Calculated properties

Compound & Space group & Case & Functional & Remark & Result & experimental value \\
\hline
orthorhombic Ti-Ga compound Ti$_{3}$Ga$_{4}$ & Immm & - & r2SCAN meta-GGA & doubtful: it includes the strain energy of another functional's geometry & energy of formation -0.44 eV/atom & - \\
tetragonal Ba$_{2}$TiSnO$_{6}$ (barium titanium tin oxide) & P4/mmm & +1.8% shear strain between [001] and [110] & r2SCAN meta-GGA & - & mean electron mass 0.39 m_e & - \\
cubic C6 Fe1 Mn1 N6 Rb2 & Fm$\bar{3}$m & +0.5% uniaxial strain along [111] & PET-OMat-S (machine-learned potential) & - & energy relative to the unstrained cell -0.002 meV/atom; uniaxial stress, positive in tension 0.046 GPa & - \\
cubic Ge2 N4 Si1 & Fd$\bar{3}$m & -0.75% biaxial strain in the (001) plane & DFT (PBEsol) & - & lowest optical phonon at the zone centre (negative if imaginary) 140.7 cm⁻¹; mean electronic relative permittivity 6.265; long-wavelength refractive index (mean over directions) 2.503 & - \\
RbKAuP & P21/m & - & HSE06 hybrid DFT & - & mean distance from the Au site to its 2 nearest neighbours 2.401 Å & - \\
tetragonal Y$_{2}$Cu$_{4}$As$_{5}$ (yttrium copper arsenide) & I4/mmm & - & PET-MAD-S 1.6 (machine-learned potential) & - & volume 17.7 Å³/atom & - \\
tetragonal TiSiO$_{4}$ (titanium orthosilicate) & I4$_{1}$/a & +1.5% uniaxial strain along [110] & GW (G0W0 from r²SCAN) & - & theoretical smallest direct gap 4.131 eV & - \\
rhombohedral CoTiCl$_{6}$ (cobalt titanium chloride) & R$\bar{3}$ & on the lattice of MnTiCl6 & DFT (PBEsol) & - & largest spin moment on one atom 2.399 μB & - \\
tetragonal Ta-V-Mn compound Ta$_{4}$VMn$_{5}$ & P4/mmm & +2% biaxial strain in the (001) plane & r2SCAN meta-GGA & - & density of states within about 0.2 eV of the Fermi level 0.266 states/eV per atom; energy relative to the unstrained cell 18.22 meV/atom; mean in-plane stress, positive in tension 10.41 GPa & - \\
rhombohedral Br1 F2 Rb1 & R$\bar{3}$m & - & DFT (PBEsol) & without LO-TO splitting & top optical phonon 457 cm-1 & - \\
stibnite (antimony(III) sulfide) & - & +1.5% biaxial strain in the (100) plane & Hartree-Fock & - & theoretical band gap 6.81 eV & unstrained Sb2S3 (stibnite, orthorhombic, Pnma): band gap 1.71 eV (powder, UV-vis reflectance) \\
monoclinic BiSe$_{2}$ (bismuth diselenide) & C2/m & -0.75% biaxial strain in the (001) plane & HSE06+D3(BJ) & - & theoretical band gap 1.24 eV & - \\
tetragonal Pt-Pd-Au compound PtPd$_{2}$Au & P4/mmm & - & HSE06 hybrid DFT & - & density of states within about 0.2 eV of the Fermi level 0.967 states/eV per atom; mean Fermi velocity 3.792 10⁵ m/s; elastic constant C11 261.4 GPa; elastic constant C12 129.9 GPa; elastic constant C13 173.2 GPa; elastic constant C33 226.6 GPa & - \\
hexagonal Cu$_{2}$VGaO$_{4}$ (copper vanadium gallium oxide) & P$\bar{6}$m2 & - & r2SCAN meta-GGA & - & density 5.923 g/cm³; mean distance to the nearest neighbour 1.882 Å; lattice constant a 2.959 Å; lattice constant c 23.05 Å; mean distance from the V site to its 6 nearest neighbours 2.012 Å & - \\
triclinic C$_{6}$H$_{6}$N$_{4}$O$_{2}$ & P$\bar{1}$ & -1.5% biaxial strain in the (001) plane & HSE06+D3 & - & theoretical band gap 3.90 eV & - \\
TiNb2CoCu6 & P4mm & - & SCAN & doubtful: it includes the strain energy of another functional's geometry & energy of formation 0.02 eV/atom & - \\
rhombohedral N1 Na3 O3 Se1 & R3c & - & DFT (PBEsol) & - & density 3.041 g/cm³; mean distance to the nearest neighbour 1.931 Å; lattice constant a 8.268 Å; mean distance from the Na site to its 2 nearest neighbours 2.322 Å & - \\
orthorhombic Cr-Fe-Al-Ga compound Cr$_{4}$Fe$_{2}$AlGa & Pmmn & -3% biaxial strain in the (010) plane & r2SCAN meta-GGA & - & theoretical band gap 0.00 eV & - \\
tetragonal Sr$_{4}$MgS$_{5}$ (strontium magnesium sulfide) & I4/mmm & - & DFT (PBEsol) & - & hole mass (harmonic mean over directions) 0.571 m_e & - \\
PbHgSSe & P3m1 & - & GW (G0W0 from HSE06) & - & theoretical band gap 1.18 eV & - \\
hexagonal B2 In1 N3 & P6$_{3}$/m & - & GW (G0W0 from r²SCAN) & - & theoretical smallest direct gap 3.352 eV & - \\
Ru12AlSi3 & P4/mmm & on the lattice of Ni12AlSi3 & r2SCAN meta-GGA & - & mean distance to the nearest neighbour 2.452 Å; mean distance from the Ru site to its 12 nearest neighbours 2.460 Å & - \\
WTiSi2C4 & P3m1 & P3m1 order with 20% unlike pairs & r2SCAN meta-GGA & doubtful: the average over energy may be far from the value at the Fermi level itself, and can even change the other way & density of states within about 0.4 eV of the Fermi level 0.267 states/eV per atom & - \\
monoclinic As1 Be1 P1 Sn1 & Cc & - & DFT (PBEsol) & - & energy of formation -0.20 eV/atom & - \\